Computed values

Crystal	Space group	System	Functional	Result	experimental value
chalcopyrite zinc tin arsenide	-	+1% biaxial strain in the (001) plane	HSE	lattice parameter a 5.943 Å; unit cell dimension c 11.68 Å; density ρ 5.378 g cm⁻³; average nearest-neighbor distance 2.528 Å; shortest bond length from Sn to its first coordination sphere 2.624 Å; maximum distance from Sn to its first-shell neighbors 2.624 Å	unstrained ZnSnAs2 (chalcopyrite, I-42d): a = 5.851, c = 11.704 Å (298 K), density = 5.53 g/cm³ (pycnometric)
Ti2VCu	P42/mmc	on the lattice of Ti2VAu	r²SCAN	average nearest-neighbor distance 2.545 Å; average distance from the Cu site to its 12 nearest neighbors 2.793 Å	-
AlZr2	I4/mcm	-	r²SCAN	density ρ 5.513 g cm⁻³; average nearest-neighbor distance 2.852 Å; lattice parameter a 6.832 Å; unit cell dimension c 5.406 Å; average distance from the Al site to its 10 nearest neighbors 2.882 Å	a = 6.854, c = 5.501 Å (powder, X-ray diffraction); AlZr2 (phase not stated): density = 5.654 g/cm³ (X-ray density)
Co4Ge4NbTa3	P-43m	+1% uniaxial strain along [110]	r²SCAN	computed band gap 1.3 eV	-